[PBE+U] Ba3AgVO6 (space group R-3c, rhombohedral): unit-cell parameter a = 10.09 Å, c lattice constant = 12.17 Å
[PBE] HgInGaTe4 (space group I-4, tetragonal): unit-cell parameter a = 6.415 Å, c lattice constant = 12.21 Å, mass density = 5.921 g cm⁻³, avg. NN distance r_NN = 2.730 Å, minimum distance from Ga to its nearest neighbors = 2.676 Å, largest Ga–ligand distance in the first coordination shell = 2.676 Å
[PBEsol] NdMn2Si2 (space group I4/mmm, tetragonal), +2.25% uniaxial strain along [110]: unit-cell parameter a = 3.920 Å, c lattice constant = 10.34 Å, mass density = 6.487 g cm⁻³, avg. NN distance r_NN = 2.487 Å, minimum distance from Nd to its nearest neighbors = 3.030 Å, largest Nd–ligand distance in the first coordination shell = 3.244 Å [experimental value: unstrained NdMn2Si2 (I4/mmm): a = 3.998, c = 10.51 Å (diffraction)]
[PBEsol] InGaN2 (space group P3m1, trigonal), +2% biaxial strain in the (0001) plane: unit-cell parameter a = 3.421 Å, c lattice constant = 5.434 Å, mass density = 6.408 g cm⁻³, avg. NN distance r_NN = 2.007 Å, minimum distance from Ga to its nearest neighbors = 1.929 Å, largest Ga–ligand distance in the first coordination shell = 2.053 Å
[PBE+U] CdNi2O4 (space group I41/amd): unit-cell parameter a = 5.847 Å, c lattice constant = 9.397 Å
[PBE] Ga4AlAs3Sb2 (space group Cm, monoclinic), +1.6% biaxial strain in the (001) plane: unit-cell parameter a = 14.13 Å, cell parameter along the b axis = 4.267 Å, c lattice constant = 10.27 Å, mass density = 4.825 g cm⁻³, avg. NN distance r_NN = 2.541 Å, minimum distance from Al to its nearest neighbors = 2.519 Å
[PBEsol] In2Ga2P3Sb (space group Cm): unit-cell parameter a = 13.70 Å, cell parameter along the b axis = 4.088 Å, c lattice constant = 7.146 Å, mass density = 4.920 g cm⁻³, avg. NN distance r_NN = 2.446 Å, conventional unit-cell parameter β = 100.1 °
[r2SCAN] GeSb2Te4 (space group I-4m2), at 1.5 GPa: unit-cell parameter a = 6.023 Å, c lattice constant = 11.89 Å, mass density = 6.365 g cm⁻³, avg. NN distance r_NN = 2.973 Å, minimum distance from Te to its nearest neighbors = 2.921 Å, largest Te–ligand distance in the first coordination shell = 3.041 Å [experimental value: GeSb2Te4 (stable, layered, R-3m) at ambient pressure: density 6.467 g/cm³ (calculated from lattice parameters)]